First-principles data

According to PBE, tetragonal Cu2GaInS4 in I-4, no. 82 ((001) plane strained biaxially by -1%) has an a of 5.417 Å, a cell parameter along the c axis of 11.09 Å, a mass per unit volume of 4.491 g/cc, a ⟨dNN⟩ of 2.340 Å, a distance from copper to the closest atom in its first coordination shell of 2.313 Å and a maximum first-shell Cu–neighbour separation r_max of 2.325 Å. At the MACE-MPA-0 (machine-learned potential) level, Pb2CuHgO4 in P4/mmm shows an E_form of -0.85 eV per atom. According to HSE06@PBE, In2GaP3 in Imm2 has a calculated lowest direct band-gap energy E_dir of 1.641 eV. At the PBEsol level, hexagonal Co6Ge5SiZr in P6mm, no. 183 shows an a of 4.964 Å, a cell parameter along the c axis of 7.674 Å, a mass per unit volume of 8.478 g/cc, a ⟨dNN⟩ of 2.414 Å, a distance from germanium to the closest atom in its first coordination shell of 2.387 Å and a maximum first-shell Ge–neighbour separation r_max of 2.638 Å. According to PBE+D3(BJ), Ga2SeS in P-6m2 (+2% uniaxial strain along [1-100]) has an a of 3.744 Å, a cell parameter along the c axis of 15.63 Å, a mass per unit volume of 4.437 g/cc, a ⟨dNN⟩ of 2.419 Å, a distance from sulfur to the closest atom in its first coordination shell of 2.383 Å and a maximum first-shell S–neighbour separation r_max of 2.399 Å. At the LAK level, Bi2RuFeO6 in C2/m (at 1.5 GPa) shows a magnetization M of 0.60 μ_B/atom. At the PBEsol level, tetragonal HfLa2NiO6 in P4/mmm, no. 123 shows an E_form of -2.92 eV per atom. According to r²SCAN, tetragonal Bi2GeS2Te2 in I-4m2, no. 119 (pressure: 6 GPa) has an a of 5.721 Å, a cell parameter along the c axis of 11.59 Å, a mass per unit volume of 7.087 g/cc, a ⟨dNN⟩ of 2.808 Å, a distance from sulfur to the closest atom in its first coordination shell of 2.816 Å and a maximum first-shell S–neighbour separation r_max of 2.862 Å. According to PBEsol, mullite-type Al4Bi2O9 ((001) plane strained biaxially by +2%) has a maximum first-shell O–neighbour separation r_max of 2.158 Å and a lattice strain perpendicular to the (001) planes of -0.919 %. At the MACE-MPA-0 (machine-learned potential) level, cubic indium metal in I-43m, no. 217 shows an average volume per atom of 27.8 Å³ per atom. In the lab, In (I4/mmm) shows a volume of 25.49 Å³/atom (diffraction). According to PBEsol, MoZrN2 in P-6m2 has a density of states within about 0.2 eV of the Fermi energy of 0.563 states/eV per atom. At the PBE level, cubic Al2LaO6Y in Fm-3m, no. 225 (remark: doubtful: it includes the strain energy of another functional's geometry) shows an E_form of -3.19 eV per atom. According to PBE, tetragonal CoRuSi4 in P4/mmm, no. 123 (pressure: 4 GPa) has a density of states within about 0.2 eV of the Fermi energy of 0.412 states/eV per atom. According to MACE-MPA-0 (machine-learned potential), In2TeS in Ima2 (remark: doubtful: it relaxed to a cell whose proportions differ from the given one's by over 8%) has an E_form of -0.36 eV per atom. At the PBE level, orthorhombic HInO2 in Pmn21, no. 31 ((001) plane strained biaxially by -2.4%) shows a calculated lowest direct band-gap energy E_dir of 1.903 eV. Experiment gives HInO2 (Pmn21) an optical gap of 3.7 eV (at an unstated temperature, by diffuse reflectance, on a powder). At the r²SCAN level, a sheet of GeSe2 shows an E_vac − E_VBM of 5.94 eV. At the LDA level, monoclinic MnNiP2S6 in C2, no. 5 shows a maximum atom-resolved spin moment of 3.871 μB. According to PBEsol, HfMoN2 in P-6m2 has an elastic Debye temperature θD of 612.5 K. According to HSE06, trigonal AlInN2 in P3m1, no. 156 has a calculated lowest direct band-gap energy E_dir of 1.969 eV. In the lab, Al0.5In0.5N (alloy, wurtzite, P63mc) shows an optical gap of 2.56 eV (film, sputtered on sapphire, degenerate n-type 10^20-10^21 cm-3, Burstein-Moss shifted). At the PBE level, rhombohedral CSiTi2 in R-3m, no. 166 shows a density of states within about 0.2 eV of the Fermi energy of 0.464 states/eV per atom and an average Fermi velocity of 4.081 10⁵ m/s. According to PBEsol, BaSrTi2O6 in Pmm2 (+1.6% uniaxial strain along [001]) (remark: doubtful) has a direction-averaged hole mass mh (harmonic mean) of 1.192 m_e. At the r²SCAN level, CdGePSb in R3m shows a density of states within about 0.2 eV of the Fermi energy of 0.466 states/eV per atom and an average Fermi velocity of 3.883 10⁵ m/s. At the PBE+D3(BJ) level, MgB2Cl8 in P-3m1 (remark: doubtful) shows a direction-averaged hole mass mh (harmonic mean) of 2.961 m_e. At the GW (G₀W₀@PBE) level, alpha-quartz-type carbon dioxide shows a calculated electronic band gap of 9.08 eV. At the GW (G₀W₀@PBE) level, B1 rubidium chloride shows a calculated lowest direct band-gap energy E_dir of 7.828 eV. As measured, it has a band gap of 8.2 eV (NaCl type). At the PBE+U level, rhombohedral Cr3Li3NiO8 in R-3m, no. 166 shows an average volume per atom of 9.6 Å³ per atom. According to r²SCAN, trigonal Fe2MnPd in P3m1, no. 156 ((0001) plane strained biaxially by +2%) (remark: not the ground state) has a density of states within about 0.2 eV of the Fermi energy of 0.875 states/eV per atom, an average Fermi velocity of 2.802 10⁵ m/s, a spin polarization near EF of -66.68 % and a maximum atom-resolved spin moment of 3.450 μB. At the LDA+U level, monoclinic GeMnS2 in C2/m, no. 12 ((001) plane strained biaxially by -1%) shows a magnetization M of 0.00 μ_B/atom. At the GLLB-SC level, trigonal Mg8S4Se3Te in P3m1, no. 156 shows a CBM effective mass of 0.29 m_e. At the rSCAN level, tetragonal AlGa7Sb8 in P-4m2, no. 115 shows a CBM effective mass of 0.04 m_e. According to TPSS, trigonal HfSSe3Sn in P3m1, no. 156 has a calculated lowest direct band-gap energy E_dir of 1.337 eV. At the vdW-DF-C09 level, monoclinic AgBr4Sc in P2/m, no. 10 (-2.4% axial strain along [001] at fixed cross-section) shows a direction-averaged hole mass mh (harmonic mean) of 0.938 m_e, a strain energy of 1.955 meV per atom and a uniaxial stress (tension positive) of -0.962 GPa.